First-principles data

Formula; Symmetry; Theory; Remark; Result; observed
FeIrO4; Cmmm, No. 65; r2SCAN+U; -; "maximum local magnetic moment 3.91 Bohr magnetons; volume magnetization μ0M 0.00 T; magnitude of the spin polarisation P at the Fermi energy 0.00 %; energy of the lowest non-ferromagnetic order relative to the ferromagnetic state -5 meV per magnetic atom"; -
MnAlB; C2/m, No. 12; r²SCAN; -; "maximum local magnetic moment 0.84 Bohr magnetons; volume magnetization μ0M 0.00 T; magnitude of the spin polarisation P at the Fermi energy 0.00 %; energy of the lowest non-ferromagnetic order relative to the ferromagnetic state -73 meV per magnetic atom"; -
Eu2OsH6; Fm-3m, No. 225; r²SCAN; -; "maximum local magnetic moment 6.77 Bohr magnetons; volume magnetization μ0M 1.55 T; energy of the lowest non-ferromagnetic order relative to the ferromagnetic state 16 meV per magnetic atom"; -
Cr2SiO4; Fddd, No. 70; HSE; -; "maximum local magnetic moment 3.01 Bohr magnetons; volume magnetization μ0M 0.00 T; energy of the lowest non-ferromagnetic order relative to the ferromagnetic state -136 meV per magnetic atom"; -
KCoH3; P6_3/mmc, No. 194; r²SCAN; the magnetic order is undecided; "maximum local magnetic moment 0.95 Bohr magnetons; volume magnetization μ0M 0.00 T; magnitude of the spin polarisation P at the Fermi energy 0.00 %; energy of the lowest non-ferromagnetic order relative to the ferromagnetic state -3 meV per magnetic atom"; -
Ba3Gd2O7; I4/mmm, No. 139; r²SCAN; the magnetic order is undecided; "maximum local magnetic moment 6.61 Bohr magnetons; volume magnetization μ0M 0.65 T; magnitude of the spin polarisation P at the Fermi energy 100 %; energy of the lowest non-ferromagnetic order relative to the ferromagnetic state 2 meV per magnetic atom"; -
FeCo3Ni3; P6_3/m, No. 176; r²SCAN; -; "maximum local magnetic moment 2.98 Bohr magnetons; volume magnetization μ0M 1.57 T; magnitude of the spin polarisation P at the Fermi energy 53 %; energy of the lowest non-ferromagnetic order relative to the ferromagnetic state 97 meV per magnetic atom"; -
Sr2NiWO6; I4/m, No. 87; r2SCANh; -; "maximum local magnetic moment 1.71 Bohr magnetons; volume magnetization μ0M 0.00 T; energy of the lowest non-ferromagnetic order relative to the ferromagnetic state -15 meV per magnetic atom"; ordered moment = 1.9 μB (tetragonal B-site ordered double perovskite, for Ni, 1.5 K, neutron powder diffraction)